Formula, Space group, measured, Functional, Magnetic moment [μ_B/atom]
lithium gadolinium tungstate, P1̄, -, r2SCAN, 0.6
AlBa₃, Cmcm, -, r2SCAN, 0.0
IrRhAgO₆, P3̄1c, -, r2SCAN, 0.0
CrCoN₂, I4̄2d, -, r2SCAN, 0.2
MnHCl3, P-1, -, r²SCAN+U+rVV10, 0.0
Fe₅CuO₈, F4̄3m, "Cu0.5Fe2.5O4 (alloy, Fd-3m): saturation moment per atom = 0.7143 μB (10 K, saturation magnetization)", r²SCAN+U, 1.1
AlAg₂Sc₆, Immm, -, r2SCAN, 0.1
Pu₃Ba₄LiO₁₂, C2/m, -, r²SCAN+U, 0.1
NaNb4(PO4)6, R-3, -, r2SCAN, 0.1
PtCo₅Te₁₂, C2/m, -, r²SCAN+rVV10, 0.0
La5YSn3, P63/mcm, -, r2SCAN, 0.5
NiCaH₃BP₂O₁₀, C2/c, -, r²SCAN+U, 0.0